Simulation summary

When A15 AuTa3 in Pm-3n, no. 223 is calculated with MACE-MPA-0 (machine-learned potential), the atomic volume is 17.4 Å3/atom. In the lab, it shows a volume of 17.78 Å³/atom (diffraction).
We ran MACE-MPA-0 (machine-learned potential) on Cu3SrO4 in Cmmm, no. 65 (uniaxial strain ∥ [010]: -0.5%) and found that its atomic volume is 13.8 Å3/atom.